Computed values

Compound  Symmetry  System  measured  Method  Remark  Result
tetragonal In2AsP  P-4m2  -  -  DD-r2SCANH with spin-orbit coupling  -  theoretical band gap 0.90 eV
rhombohedral Li3Sc5S8  R-3m  -  -  r²SCAN  -  density 2.96 g/cm³; energy above competing phases -5 meV/atom; cohesive energy 5.10 eV/atom; states at Fermi level 0.25 per eV per atom
monoclinic ZrNb2Te6  C2/m  -  -  r2SCAN+D4  -  magnetic moment 0.00 μB per atom
tetragonal Sc4PdZn3  P4/mmm  -  -  r²SCAN  -  volume 18.3 Å³ per atom
Zn3MnS4  P3m1  -  -  r2SCAN+rVV10  -  largest atomic moment 4.08 μB; magnetisation 0.00 T; lead of parallel spins over the best other order -145 meV per magnetic atom
orthorhombic Mn2ScO5(100) slab  Cmcm  -  -  r²SCAN  -  surface energy 0.80 J/m²
ZrAs  I41md  -  ZrAs (P63/mmc): volume 20.16 Å³/atom (diffraction)  r²SCAN  -  volume 20.6 Å³ per atom
orthorhombic TaNbO5  Pnma  Mg_i  -  r2SCAN, against HSE06's band edges  -  defect's deepest level, from the nearer band edge 0.47 eV
orthorhombic CNSF5  Pnma  -  -  HSE  -  theoretical least direct gap 7.69 eV
rhombohedral Ta2Mn3Ir(10-14) slab  R-3m  -  -  r²SCAN  -  surface energy 2.46 J/m²
Mg2GeO4  P4122  -  Mg2GeO4 (spinel, Fd-3m): optical gap 5.1 eV (film, spectroscopic ellipsometry)  r²SCAN  -  theoretical least direct gap 4.60 eV
tetragonal CaMn2F6  P42/mnm  -  -  r2SCAN+U  -  volume 14.0 Å³ per atom
tetragonal Ag2InBSe4  I-4  -  -  r2SCAN+rVV10  -  energy of the cheapest swap of two unlike atoms 0.67 eV
PbSb2O6-type strontium metaantimonate  P-31m  -  -  HSE  or more  least vertical distance from the electrons' band to the next, near its edge, in HSE06 3 eV
FeB2  Pnma  (100) surface  -  the study of adsorption in HSE06 (starting from r2SCAN's structures)  -  adsorption energy of O by HSE06 -0.48 eV; adsorption energy of S by HSE06 -1.89 eV; adsorption energy of O less that of S by HSE06 1.40 eV
triclinic Au3Ga(NO2)4(NO3)16(1-11) slab  P-1  -  -  r2SCAN+rVV10  -  surface energy 0.26 J/m²
gadolinium zirconate pyrochlore  -  -  -  r2SCAN+rVV10  -  formation energy -3.81 eV per atom
tetragonal CoZn3  I4/mmm  -  -  r²SCAN  -  shear modulus 57 GPa; Young's modulus 150 GPa
monoclinic Hf3ZrN(100) slab  Cm  -  -  r²SCAN  -  surface energy 2.15 J/m²
cubic K3Pt4In4  I-43m  -  -  r²SCAN  -  density 7.97 g/cm³; energy above competing phases 15 meV/atom; cohesive energy 3.63 eV/atom; states at Fermi level 0.40 per eV per atom
monoclinic KSn(C2O4)F  P21/c  -  -  r2SCAN+rVV10  -  formation energy -1.68 eV per atom
Na5Zr2F13  C2/m  -  -  r2SCAN+rVV10  -  bulk modulus 55 GPa
triclinic Fe13Si2  P-1  -  -  r²SCAN  -  shear modulus 75 GPa; Young's modulus 195 GPa
BaTaS3  P63/mmc  -  -  GGA-PBEsol  -  magnetic moment 0.00 μB per atom
ZnAl2Se4  I-4  -  -  r²SCAN  -  magnetic moment 0.00 μB per atom
Rb6CdO4  P63mc  -  -  a fit to the RPA's screening (on r2SCAN's bands)  -  inverse range of the screening 1.29 Å⁻¹
L12 Fe3Ge  -  Cu in dilute solid solution  -  r²SCAN  -  heat of solution of Cu 0.39 eV; heat of solution of Cu at saturation 0.39 eV; change of volume by one atom of Cu -5.1 Å³; excess of the heat at saturation over that from the element 0.00 eV
Sb(N3)3  R-3  -  -  r2SCAN+rVV10  -  depth of the self-trapped hole's level 1.81 eV; hole self-trapping energy 0.488 eV
tetragonal CaCo2O4  I41/a  -  -  r2SCAN+U  -  energy of a vacancy of O in a face 0.67 eV
rocksalt scandium monosulphide  Fm-3m  -  -  r²SCAN  -  magnetic moment 0.00 μB per atom
monoclinic Ti8C2N3  C2/m  -  -  GGA-PBEsol  -  shear modulus 114 GPa; Young's modulus 286 GPa
monoclinic Bi2Si2O7(010) slab  C2/m  -  -  r²SCAN  -  ionization energy 5.73 eV